Computed values

[PBE+D3(BJ)] Hf2SSe2Te in Cm, #8, uniaxial strain ε = -1.2% along [001]: electronic DOS in a window of about ±0.4 eV centered on the Fermi energy = 0.155 states/eV per atom, E_strained − E_unstrained = 1.253 meV atom⁻¹, uniaxial stress (tension positive) = -1.165 GPa
[PBEsol] VTaO4 in Cmc21, at 5 GPa: V/N = 11 A^3/atom
[PBEsol] rammelsbergite (NiAs2) in Pnnm, #58, under biaxial strain of +2.4% in the (001) plane: V/N = 16 A^3/atom; vs observed: unstrained NiAs2 (Pnnm): volume = 16.29 Å³/atom (diffraction)
[PBE] InScY2N4 in Pmmm, #47, +4.5% shear deformation between [100] and [010]: average nearest-neighbor distance = 2.356 angstrom, minimum first-shell coordination distance d_min of In = 2.378 angstrom, maximum distance from In to its first-shell neighbors = 2.472 angstrom
[LDA] Ge5Si3 in P3m1, +1% biaxial strain in the (0001) plane: lowest zone-center optical phonon frequency (negative if imaginary) = 55.77 cm^-1
[PBEsol] Co3Pt2Fe3 in P-4m2, #115, under biaxial strain of +0.5% in the (001) plane: magnetization M = 1.7 μ_B/atom
[MS2] B2 MnV: V/N = 12 A^3/atom; vs observed: volume = 12.19 Å³/atom (diffraction)
[r²SCAN] FeMnBr4, 2D sheet, in-plane uniaxial ε = +2%, ⊥ shortest lattice translation: highest spin magnetic moment among all atomic sites = 4.472 Bohr magnetons
[SevenNet-l3i5+D3(BJ) (machine-learned potential)] B4N3As in P-6m2, #187 (remark: doubtful: it relaxed to a cell whose proportions differ from the given one's by over 8%): ΔHf = 0.2 eV atom⁻¹
[PBE] HfTi2Si3C6 in P31m: hole eff. mass (directional harmonic avg.) = 1.077 m_0
[PBE+D3] trigonal Te (remark: doubtful: so small a gap may close between the k-points): calculated Eg = 0.1 eV; vs observed: band gap = 0.34 eV (hexagonal)
[PBE] BAlPSb in P3m1, #156: calculated Eg = 0.7 eV
[PBEsol] high tridymite (SiO2), uniaxial strain ε = -1.2% along [11-20]: E_strained − E_unstrained = 1.183 meV atom⁻¹, uniaxial stress (tension positive) = -1.734 GPa
[PBEsol] Sn4SeS3 in Pm-3m, on the lattice of Cd4SeS3: average nearest-neighbor distance = 2.725 angstrom, average Sn-site bond length (6 nearest neighbors) = 2.725 angstrom
[rev-vdW-DF2] Sn5MgO6 in P4mm, #99: conduction-band effective mass = 0.40 m_0
[RPBE] RuGe in Pm-3m, on the lattice of RuSi: isotropic aggregate VP = 6.601 km/s, isotropic aggregate VS = 3.220 km/s, Debye temperature ΘD from the average sound velocity = 460.2 K